DFT results

## Ni4Ti3Sb4 (space group I-42m)
DFT (r2SCAN) results
E_f: -0.63 eV per atom

## Ir2ScGdH4 (space group Amm2)
DFT (r2SCAN) results
atomic volume: 11.5 Å^3/atom

## Sn2CeLi4 (space group R-3m), temperature: 300
scattering in proportion to the density of states in LDA with spin-orbit coupling results
thermopower of the undoped material at 300 K with DOS-proportional scattering: 254 μV/K

## PdBr4 (space group P2/c)
DFT (r2SCAN) results
main component Vzz of the bromine EFG tensor: 64.89 10²¹ V/m²
EFG asymmetry parameter η at Br: 0.10
nuclear quadrupole resonance frequency of ⁷⁹Br: 242.6 MHz
⁷⁹Br quadrupolar coupling constant CQ: 484.3 MHz

## Ru3Zr2Sb2 (space group R3m), temperature: 300
DFT-PBEsol results
largest principal value of the PBEsol BTE lattice thermal conductivity tensor at 300 K: 11.35 W/mK
smallest eigenvalue of κ_lat (PBEsol, phonon BTE, T = 300 K): 9.96 W/mK
max/min anisotropy ratio of κ_lat at 300 K from Boltzmann transport calculations using the PBEsol functional: 1.14
PBEsol-BTE mean phonon thermal conductivity at 300 K neglecting phonon-isotope scattering: 11.72 W/mK
average fractional linewidth Γ/ω at T = 300 K from the phonon BTE with PBEsol force constants: 0.4 %
ratio of off-diagonal to total phonon thermal conductivity at 300 K in a PBEsol BTE calculation: 1 %

## OsSc (space group Pm-3m)
DFT (r2SCAN) results
rms electron velocity at the Fermi level: 5.83 10⁵ m/s

## alpha-bismuth monobromide
r2SCAN+D4 results
atomic volume: 35.5 Å^3/atom
observed: volume 33.90 Å³/atom (diffraction)

## LaSb2O4Cl (space group P4/mmm)
DFT (r2SCAN) results
E_f: -2.12 eV per atom

## GaBiO3 (space group Pm)
DFT (r2SCAN) results
clamped-ion permittivity ε∞ computed with the r2SCAN functional: 5.09

## NbP (niobium phosphide) (space group P-6m2)
DFT-PBEsol results
room-temperature resistivity: 24.3 μΩ cm
observed: NbP (non-centrosymmetric tetragonal, I41md): resistivity 33 μΩ cm (single crystal, 300 K, electrical transport)

## HgBi2Pb2Te5 (space group R-3m)
r2SCAN+rVV10 results
calculated energy gap: 0.00 eV

## SnO5Se (space group C2/c)
r2SCAN+rVV10 results
¹¹⁹Sn quadrupole splitting: 2.56 mm/s

## HfGaSe2S (space group P3m1), temperature: 300
Boltzmann equation in PET-MAD, on a structure that the potential relaxed and DFT didn't results
mean lattice thermal conductivity κL at 300 K (BTE, machine learning potential): 11.08 W/mK
direction-averaged LTC in the isotopically pure limit at 300 K (MLP-based phonon BTE): 11.58 W/mK
mode-averaged relative phonon linewidth ⟨Γ/ω⟩ (MLFF + BTE, 300 K): 1.9 %
MLIP-BTE fraction of phonon thermal conductivity arising from intermode tunneling at 300 K: 1 %
τ_4ph⁻¹/τ_tot⁻¹ for heat-carrying phonons at T = 300 K (machine-learned potential, Boltzmann equation): 8 %
phonon mean free path at 50% cumulative lattice thermal conductivity at 300 K (BTE, machine-learning potential): 71.3 nm

## C16 Zr2Ni (space group I4/mcm), (211) surface
RPBE results
E_ads(O) from RPBE: -2.75 eV

## AlPt7 (space group P4/mmm)
PBEsol with the coupling to phonons results
Sommerfeld coefficient: 33.47 mJ/(mol K²)

## Sn2AlCuP4 (space group I-4), gap: HSE06, wavelength: 589, thickness: 100
an independent-particle absorption spectrum (r2SCAN, shifted to HSE06's gap) results
calculated blueshift of the optical absorption onset from the electronic band gap: 0.08 eV
refractive index n (λ = 589 nm): 4.14
Δn at 589 nm: 0.123

## YTlO2 (space group P63/mmc)
a calculation of effective masses (r2SCAN on HSE06's structure, without spin-orbit coupling) results
mean hole effective mass mh*: 0.81 mₑ
conduction-band density of states effective mass: 2.92 mₑ
m*e along the lightest axis: 0.46 mₑ
effective electron mass mn* in the direction of largest mass: 5.70 mₑ
energy of the next band above the CBM at the same k-point, relative to the CBM: 0.08 eV
DOS effective mass md* for holes: 1.27 mₑ

## TlC2N3 (space group Imm2)
r2SCAN+rVV10 results
atomic volume: 17.2 Å^3/atom

## ZrNa2Br6 (space group P-31m)
r2SCAN+rVV10 results
lowest optic-mode frequency ω_opt,min: 22 cm-1
maximum zone-center phonon frequency with LO-TO splitting: 267 cm-1
total hyperbolic bandwidth: 57 cm-1

## NiHgIn4 (space group Cmmm)
a learned potential, harmonic, on a structure that the potential relaxed and DFT didn't results
lowest Γ-point optical phonon frequency from a machine-learned potential (negative if imaginary): 21 cm-1
ω_max(Γ) (MLIP, no LO-TO splitting): 265 cm-1
lowest vibrational wavenumber among modes that double the unit cell (machine-learned force field, negative when imaginary): 10 cm-1
largest imaginary phonon frequency from a machine-learning potential (given as negative, 0 if none): 0 cm-1
phonon ω_max (MLIP): 266 cm-1
average vibrational frequency calculated with a machine-learned force field: 101 cm-1

## LaLiOI2 (space group P4/nmm)
hybrid DFT (HSE06) results
calculated energy gap: 4.84 eV

## CsCl-type SnSb (space group Pm-3m)
DFT (r2SCAN) results
net magnetic moment μ: 0.00 μB per atom

## CaHgPb (space group P63mc)
DFT (r2SCAN) results
solar absorptivity of a planar surface: 42 %
quasi-static Q_LSPR (−ε1/ε2) at 532 nm: 0.30
reflectance R at λ = 532 nm: 68 %
daylight transmittance at a film thickness of 10 nm: 11 %
difference in reflectivity between polarization directions at a wavelength of 532 nm: 4 points
second-highest principal plasma energy divided by the highest: 1

## In3Cd (space group Pm-3m)
DFT (r2SCAN) results
E_f: 0.02 eV per atom